Simulation summary

Ca3Au4Cd (space group Im-3m) by DFT (r2SCAN) → calculated energy band gap 0.00 eV
ZnThSnBr8 (space group I-4) by hybrid DFT (HSE06) → calculated energy band gap 3.92 eV
MnNb2O6 (space group P42/mnm) by r2SCAN+U → calculated energy band gap 1.63 eV
Cs2Hg3Te4 (space group Ibam) by hybrid DFT (HSE06) → calculated energy band gap 1.57 eV
Li2SiO3 (space group Cmc21) by r2SCAN0 → calculated energy band gap 8.48 eV
InGa3N4 (space group Pmn21) by DD-RSH-CAM with spin-orbit coupling → calculated energy band gap 2.68 eV [measured: InGa3N4 (alloy, P63mc): band gap = 2.55 eV (film, 105 nm, 295 K, optical transmission)]
RbLiPr2H6 (space group P4/nmm) by DFT (PBE) (remark: 4f levels left out) → calculated energy band gap 0.00 eV
TlHgAu(CN)3 (space group C2/m) by r2SCAN+rVV10 → calculated energy band gap 2.71 eV
PdSeS (space group Pc) by vdW-DF3-opt2 → calculated energy band gap 0.34 eV [measured: PdSeS (alloy, Pbca): band gap = 0.65 eV]
KSmGeSe4 (space group P21) by hybrid DFT (HSE06) (remark: 4f levels left out) → calculated energy band gap 2.64 eV [measured: band gap = 2.2 eV]
PdB2S4 (space group I4/m) by hybrid DFT (HSE06) → calculated energy band gap 2.58 eV
rhombohedral YOCl by optB86b-vdW → calculated energy band gap 4.27 eV
FeGeO3Br (space group R-3) by r2SCAN+rVV10 → calculated energy band gap 1.55 eV
TlAuCl2 (space group C2/m) by r2SCAN+rVV10 → calculated energy band gap 2.89 eV
FeCr2Se4 (space group C2/m) by hybrid DFT (HSE06) → calculated energy band gap 1.30 eV
AgInTe2 (space group Pmc21) by hybrid DFT (HSE06) → calculated energy band gap 0.78 eV [measured: AgInTe2 (I-42d): band gap = 1.03 eV]